Computed values

According to HSE06+D3(BJ), GaBr in C2/m has a calculated minimum direct energy gap of 1.473 eV.

According to HSE, InAlO3 in R3m (+1% uniaxial strain along [11-20]) has a calculated minimum direct energy gap of 4.122 eV.

According to HSE, AuBS2 in I-42d has a calculated minimum direct energy gap of 2.740 eV and a harmonic mean of the directional hole effective masses of 0.655 m_0.

According to GW (G0W0@r2SCAN), Pb3ZnSe2Te2 in R3m has a calculated minimum direct energy gap of 1.040 eV.

According to DFT-LDA, Cd2HgZn3S6 in P3m1 ((10-10) biaxial strain, ε = +2%) has a calculated minimum direct energy gap of 0.424 eV.

According to r2SCAN+D3(BJ)+SOC, CsNaLiTaS4 in I-4 (P = 4 GPa) has a calculated minimum direct energy gap of 2.958 eV.

According to r2SCANh, YSc5AlN7 in R3m (-1% uniaxial strain along [1-100]) has a calculated minimum direct energy gap of 1.949 eV, a strain energy per atom of 1.311 meV/atom and a uniaxial stress σ (positive in tension) of -3.733 GPa.

According to r2SCAN+D3(BJ)-ATM, ZnHfO3 in R3c (constrained to the ZnGeO3 lattice) has a calculated minimum direct energy gap of 4.815 eV.

When unstrained AgAlSe2 (chalcopyrite, I-42d) is measured, the band gap is 2.55 eV. At the r²SCAN level, AgAlSe2 in P-4m2 ((001) biaxial strain, ε = +1.5%) shows a calculated minimum direct energy gap of 1.225 eV.

At the LAK level, ordered Mg0.75Zn0.25O in P-6m2 ((0001) biaxial strain, ε = +1.5%) shows a calculated minimum direct energy gap of 3.432 eV.

Measurements on SrO (NaCl type, Fm-3m) find a smallest direct gap of 5.79 eV (single crystal, 2 K, direct gap at X point). According to DD-r2SCANH, zinc-blende SrO has a calculated minimum direct energy gap of 6.195 eV.

Experiment gives unstrained LiO (P63/mmc) an optical gap of 3.0 eV (powder, 295 K, UV/Vis diffuse reflectance). At the DD-PBE0 level, hexagonal LiO in P6_3/mmc ((10-10) biaxial strain, ε = +1.6%) shows a calculated minimum direct energy gap of 5.741 eV.